Calculated properties

[r2SCAN] cubic double perovskite Sr2MnTeO6: mass per unit volume = 5.81 g/cc, energy relative to the most stable decomposition products = 54 meV/atom, cohesive energy per atom = 4.93 eV per atom
[DD-r²SCANH] B2O3 in Pbcn: DD-r²SCANH direct–fundamental gap difference Eg,dir − Eg = 0.23 eV
[PBEsol+DMFT at 600 K with U = 8 eV, paramagnetic] SrCoGe2O6 in R3, u: 8.0, double counting: following, kelvin: 600: DMFT bandgap Eg in the PM phase = 3.8 eV, largest long-lived local moment along one axis in paramagnetic DMFT = 2.9 μ_B, largest DMFT instantaneous on-site magnetic moment (z component) = 2.89 μ_B
[r2SCAN] Ba2Ca3AuSb3 in P63cm: total magnetic moment per atom = 0.00 Bohr magnetons per atom
[r²SCAN+U] LiMn4O8 in I41/a (remark: the magnetic order is undecided): total magnetic moment per atom = 1.00 Bohr magnetons per atom
[r²SCAN+rVV10] MnWO4 in C2/m: maximum local magnetic moment = 3.27 μ_B, magnetization = 0.00 T, magnitude of the spin polarization at the Fermi level = 0.0 %, energy of the lowest non-ferromagnetic order relative to the ferromagnetic state = -43 meV per magnetic atom; vs experiment: MnWO4 (wolframite, monoclinic P2/c): ordered moment 4.5 μB (for Mn, 9 K, neutron diffraction)
[a learned potential, on a structure that the potential relaxed and DFT didn't] LaSbAs in P4/nmm: mean atomic volume of the structure optimised with a machine-learned potential and not with DFT = 26.78 Å3/atom, MLIP formation energy (MLIP-relaxed structure, no DFT relaxation) = -1.018 eV per atom, MLIP energy above competing phases (MLIP-relaxed structure, no DFT relaxation) = 155 meV/atom
[r2SCAN] Ca5PtCd2 in Fmmm: total magnetic moment per atom = 0.00 Bohr magnetons per atom
[r2SCAN] CsTl4F5 in Cmcm: total magnetic moment per atom = 0.00 Bohr magnetons per atom
[r2SCAN] K2CoMnO4 in C2221: maximum local magnetic moment = 3.05 μ_B, magnetization = 0.00 T, magnitude of the spin polarization at the Fermi level = 100 %, energy of the lowest non-ferromagnetic order relative to the ferromagnetic state = -220 meV per magnetic atom
[r2SCAN] YNbO4 in P2/c: mass per unit volume = 5.57 g/cc, energy relative to the most stable decomposition products = -109 meV/atom, cohesive energy per atom = 7.11 eV per atom; vs experiment: YNbO4 (C2/c): density 5.52 g/cm³
[r2SCAN] CaPd3V4O12 in Im-3: maximum local magnetic moment = 0.88 μ_B, magnetization = 0.23 T, magnitude of the spin polarization at the Fermi level = 100 %, energy of the lowest non-ferromagnetic order relative to the ferromagnetic state = 57 meV per magnetic atom
[r2SCAN] β-Zn2V2O7 in C2/m: volume per atom = 12.1 Å3/atom; vs experiment: volume 12.71 Å³/atom (diffraction)
[a study of an altermagnet's splitting in HSE06 (with r²SCAN's k-mesh correction)] CuPdF4 in Cc (remark: from a coarse k-mesh): average altermagnetic spin splitting (HSE06) = 0.072 eV
[r2SCAN] MgAgP in F-43m: mass per unit volume = 4.77 g/cc, energy relative to the most stable decomposition products = 73 meV/atom, cohesive energy per atom = 3.06 eV per atom
[r2SCAN] CeNp3O8 in Cmmm: volume per atom = 13.3 Å3/atom